crystal	symmetry	case	functional	result	measured
BaCu2SnTe4	P3121	temperature: 600, bands: hse06, carriers: electrons, doping: 19	AMSET without the carriers' screening of phonons (r2SCAN's bands fitted to HSE06's, with spin-orbit coupling)	μ_n at 600 K from AMSET 20 cm2/V·s; AMSET electron mobility along the second-best axis at 600 K 23 cm2/V·s; polar optical phonon (POP) fraction of intrinsic electron scattering at 600 K 96 %; intrinsic electron–polar-phonon scattering rate at 600 K 84.6 per ps; AMSET carrier mobility at an n-type doping level of 10¹⁹ cm⁻³ and T = 600 K 17 cm2/V·s; electrical conductivity at an electron concentration of 10¹⁹ cm⁻³ and 600 K (AMSET) 28 S/cm	-
Sn2WS2	P-6m2, No. 187	-	r²SCAN	rms group velocity of electrons at the Fermi energy 11.89 10⁵ m/s; intraband plasma frequency for a-axis polarisation 8.13 eV; ω_p (E ∥ b) 8.13 eV; plasma frequency along the c axis 1.37 eV	-
Zn2GaO2N	P3m1, No. 156	-	HSE	theoretical band gap 2.28 eV	-
SiP	P-3m1, No. 164	-	HSE	theoretical band gap 2.01 eV	SiP (Cmc21): band gap = 1.71 eV
HgGeSe3	P222_1, No. 17	-	HSE	theoretical band gap 1.59 eV	-
Sb2SeS2	Pnma, No. 62	carriers: electrons	HSE06 with spin-orbit coupling where it matters, over all directions	effective mass of electrons 0.45 m_0	-
LuC (3 3 1) surface	Fm-3m, No. 225	-	r²SCAN	γ_surf 0.65 J/m2	-
Mg2CdTe3	Imm2, No. 44	-	MPB, on r2SCAN+rVV10 with the gap of HSE06	shortest wavelength with anomalous dispersion in a waveguide 831 nm	-
NiTe2O5	P-1	-	r2SCAN+U	magnetization M 0.00 μB/atom	-
La2Bi12O14(TeO3)4TeSe2	Fmm2, No. 42	-	r2SCAN+rVV10	formation enthalpy -1.51 eV atom⁻¹	-
CuZn2AlSe4	I-42m, No. 121	-	a fit to the RPA's screening (on r2SCAN's bands)	inverse screening length 1.22 Å⁻¹	-
Mg3Pd6Sn	P4/mmm	-	GGA-PBEsol	theoretical band gap 0.00 eV	-